Computed values

1. TiTe2, sheet: DFT-PBEsol (remark: without LO-TO splitting) maximum zone-center phonon frequency (no LO-TO splitting) 277 cm^-1
2. ScAlN2 in R-3m: DFT-r2SCAN (remark: without LO-TO splitting) maximum zone-center phonon frequency (no LO-TO splitting) 702 cm^-1
3. Ir5 Pt3 in I-4m2: MACE-MPA-0 (machine-learned potential) (remark: without LO-TO splitting) maximum zone-center phonon frequency (no LO-TO splitting) 169 cm^-1
4. Co2 Fe1 Ni6 in C2/m: EAM (force field) (remark: without LO-TO splitting) maximum zone-center phonon frequency (no LO-TO splitting) 304 cm^-1
5. Sr2Ca3Ir2 in C2/m: DFT-HSE06 (remark: without LO-TO splitting) maximum zone-center phonon frequency (no LO-TO splitting) 226 cm^-1
6. C1 Cu1 N1 Te1 in P63mc: DFT-PBEsol (remark: without LO-TO splitting) maximum zone-center phonon frequency (no LO-TO splitting) 2168 cm^-1
7. C1 Fe1 Ga1 Mo1 in P-3m1: DFT-PBEsol (remark: without LO-TO splitting) maximum zone-center phonon frequency (no LO-TO splitting) 683 cm^-1
8. NbRu5Ge4 in P4/mmm: PET-OMat-S (machine-learned potential) (remark: without LO-TO splitting) maximum zone-center phonon frequency (no LO-TO splitting) 273 cm^-1
9. Al1 Ni2 V1 in P4/mmm, under biaxial strain of +2% in the (001) plane: DFT-PBEsol (remark: without LO-TO splitting) maximum zone-center phonon frequency (no LO-TO splitting) 328 cm^-1
10. Co1 Cu1 Sc1 Sn1 in F-43m: PET-OMat-S (machine-learned potential) (remark: without LO-TO splitting) maximum zone-center phonon frequency (no LO-TO splitting) 238 cm^-1
11. B2 Ir3 U1 in P6/mmm, +1.5% uniaxial strain parallel to [0001]: DFT-HSE06 (remark: doubtful; without LO-TO splitting) maximum zone-center phonon frequency (no LO-TO splitting) 609 cm^-1
12. O8 Sr2 Zr3 in C2/m: SevenNet-0+D3(BJ) (machine-learned potential) (remark: without LO-TO splitting) maximum zone-center phonon frequency (no LO-TO splitting) 611 cm^-1
13. Co3 Fe2 Pd4 in C2/m: EAM (force field) (remark: without LO-TO splitting) maximum zone-center phonon frequency (no LO-TO splitting) 247 cm^-1
14. Mo1 Nb4 in I4/m: PET-OMat-S (machine-learned potential) (remark: without LO-TO splitting) maximum zone-center phonon frequency (no LO-TO splitting) 212 cm^-1
15. Ag1 Sb1 Sn2 in P4/mmm: MACE-MPA-0 (machine-learned potential) (remark: without LO-TO splitting) maximum zone-center phonon frequency (no LO-TO splitting) 110 cm^-1
16. Ga1 Rh1 Ta1 in Pnma: SevenNet-l3i5 (machine-learned potential) (remark: without LO-TO splitting) maximum zone-center phonon frequency (no LO-TO splitting) 270 cm^-1
17. Al2 Au2 Cd2 Sr1 in R-3m: DFT-HSE06 (remark: without LO-TO splitting) maximum zone-center phonon frequency (no LO-TO splitting) 267 cm^-1
18. H8 Pb8 Se1 Te3 in C2/m: PET-OMat-S (machine-learned potential) (remark: without LO-TO splitting) maximum zone-center phonon frequency (no LO-TO splitting) 846 cm^-1
19. Pd1 Pt1 Ti6 in Pm-3: MACE-MPA-0 (machine-learned potential) (remark: without LO-TO splitting) maximum zone-center phonon frequency (no LO-TO splitting) 299 cm^-1
20. Co8 Pt1 in I4/mmm: MEAM (force field) (remark: without LO-TO splitting) maximum zone-center phonon frequency (no LO-TO splitting) 254 cm^-1
21. V2Ru in I4/mmm: DFT-PBEsol (remark: without LO-TO splitting) maximum zone-center phonon frequency (no LO-TO splitting) 356 cm^-1
22. Se4 Y1 Zr2 in P2/m: GFN1-xTB (tight binding) (remark: doubtful: it relaxed to a cell whose proportions differ from the given one's by over 8%; without LO-TO splitting) maximum zone-center phonon frequency (no LO-TO splitting) 187 cm^-1
23. Ga6 Mo2 Nb1 Pt2 in Cm: PET-OMat-S (machine-learned potential) (remark: without LO-TO splitting) maximum zone-center phonon frequency (no LO-TO splitting) 253 cm^-1
24. Ca1 H1 P1 Zn1 in R-3m: DFT-PBEsol (remark: without LO-TO splitting) maximum zone-center phonon frequency (no LO-TO splitting) 1295 cm^-1
25. Co2 Sn1 Ti1 in P4/mmm: DFT-r2SCAN (remark: without LO-TO splitting) maximum zone-center phonon frequency (no LO-TO splitting) 310 cm^-1
26. Sc2FeZn4Ge2 in I4/mmm: MACE-MPA-0 (machine-learned potential) (remark: without LO-TO splitting) maximum zone-center phonon frequency (no LO-TO splitting) 248 cm^-1
27. Sc3IrGaAl2SnGe in Ima2: PET-OMat-S (machine-learned potential) (remark: without LO-TO splitting) maximum zone-center phonon frequency (no LO-TO splitting) 348 cm^-1
28. Al1 Ga1 In2 Pt12 in I4/mmm: SevenNet-l3i5 (machine-learned potential) (remark: without LO-TO splitting) maximum zone-center phonon frequency (no LO-TO splitting) 203 cm^-1
29. C6H2B2Cl2O4 in P-1: rVV10 (remark: without LO-TO splitting) maximum zone-center phonon frequency (no LO-TO splitting) 3165 cm^-1
30. Br1 C1 N1 in R3m: SevenNet-0+D3(BJ) (machine-learned potential) (remark: without LO-TO splitting) maximum zone-center phonon frequency (no LO-TO splitting) 2259 cm^-1; vs expt.: Br1 C1 N1 (Pmmn): highest zone-centre phonon = 2190 cm⁻¹ (polycrystal, 78 K, Raman)
31. Al1 Fe1 La2 O6 in P4/mmm: DFT-PBEsol (remark: doubtful; without LO-TO splitting) maximum zone-center phonon frequency (no LO-TO splitting) 742 cm^-1
32. Al1 Ni1 Pd1 Ti1 in P-6m2: PET-OMat-S (machine-learned potential) (remark: without LO-TO splitting) maximum zone-center phonon frequency (no LO-TO splitting) 353 cm^-1